Mo3PtB4 [Pmmm]
functional: OFR2
mean atomic volume: 10.3 Å³/atom

Nb7Ge [I4/mmm], -3% uniaxial strain along [110]
functional: PET-OMat-S (machine-learned potential)
mean atomic volume: 17.9 Å³/atom

Nb2Co3Si [P6_3/mmc]
functional: PET-OMat-S (machine-learned potential)
mean atomic volume: 12.9 Å³/atom

Cu3InSn3Bi [Pmm2]
functional: PBEsol
mean atomic volume: 22.0 Å³/atom

CaMg2CdSe4 [Fmmm]
functional: r2SCAN
mean atomic volume: 22.8 Å³/atom

Fe6Cu3PdRu2 [P4/mmm]
functional: PET-OMat-S (machine-learned potential)
mean atomic volume: 12.5 Å³/atom

AgIn3Sb3 [I4mm], at 6 gigapascals
functional: BEEF-vdW
mean atomic volume: 24.1 Å³/atom

MgHgTe2 [Pmn21]
functional: LDA
mean atomic volume: 33.2 Å³/atom

BaSn2Te3 [P-3m1], P3m1 order with 17% unlike pairs
functional: PBEsol
mean atomic volume: 34.6 Å³/atom

indium(I) bromide (InBr) [Fm-3m]
functional: WC
mean atomic volume: 34.0 Å³/atom
measured: InBr (Cmcm): volume 32.67 Å³/atom (diffraction)

Nb3VAu2 [P1]
functional: r2SCAN
mean atomic volume: 16.9 Å³/atom

La2Ir3CuAl4 [P-4m2]
functional: PET-OMat-S (machine-learned potential)
mean atomic volume: 19.1 Å³/atom

Ni2Ag2Cu3Al3 [Cm], at 3 GPa
functional: EAM (force field)
mean atomic volume: 14.6 Å³/atom

LaCdIn2Al4 [P4/mmm], +1.5% [110] uniaxial strain
functional: PBEsol
mean atomic volume: 22.8 Å³/atom

C6H16Cu2N2O12 [P-1]
functional: rVV10
mean atomic volume: 9.2 Å³/atom
measured: volume 9.22 Å³/atom (293 K, diffraction)

ScTa2Al4 [I4/mmm]
functional: PBEsol
mean atomic volume: 17.4 Å³/atom

PbHg3Te4 [Amm2]
functional: vdW-DF
mean atomic volume: 42.6 Å³/atom

TiCr4Mo2 [R-3m]
functional: r2SCAN
mean atomic volume: 13.2 Å³/atom

W5Ta [P4/mmm], (001) in-plane biaxial strain of -1%
functional: SG4
mean atomic volume: 15.8 Å³/atom

LaYAg3Zn [Cm]
functional: SevenNet-l3i5 (machine-learned potential)
mean atomic volume: 23.2 Å³/atom

In3B2NAs4 [Imm2]
functional: r2SCAN
mean atomic volume: 19.6 Å³/atom

AsFCl2 [Cm]
functional: r2SCAN+D3(BJ)
remark: doubtful: it relaxed to a cell whose proportions differ from the given one's by over 8%
mean atomic volume: 25.6 Å³/atom

V2CoMg [F-43m]
functional: LDA
mean atomic volume: 12.9 Å³/atom

Al2NP [R3m], (10-10) in-plane biaxial strain of -0.8%
functional: PET-MAD-S 1.6+D3(BJ) (machine-learned potential)
mean atomic volume: 14.6 Å³/atom